With DFT-PBEsol, we obtain for ordered SnS0.5Se0.5 [R-3m] a mean atomic volume of 25 A^3/atom. With MACE-MPA-0 (machine-learned potential), we obtain for a neutral missing manganese atom (V_Mn) in MnS (manganese sulfide) [I-4m2] (Mn-rich chemical potentials, 32 atoms per supercell, biaxial ε∥ = +2% in (001)) (remark: doubtful: it relaxed to a cell whose proportions differ from the given one's by over 8%) a ΔEf of 1.1 eV. With PET-OMat-S (machine-learned potential), we obtain for a neutral H interstitial in MnFe3 [P4/mmm] (under +1% of biaxial strain in the (001) plane, 32-atom cell, Mn-rich) a ΔEf of 0.1 eV. With DFT-PBEsol, we obtain for TaP (tantalum phosphide) [I4_1md] a lattice constant a of 3.313 angstrom, a unit-cell edge length c of 11.30 angstrom, a density of 11.35 g/cm^3, an average nearest-neighbor distance of 2.514 angstrom and an average distance between P and its 6 nearest neighbours of 2.519 angstrom. In the lab, it shows a = 3.318, c = 11.339 Å (295 K, powder X-ray diffraction) and a density of 11.1 g/cm³.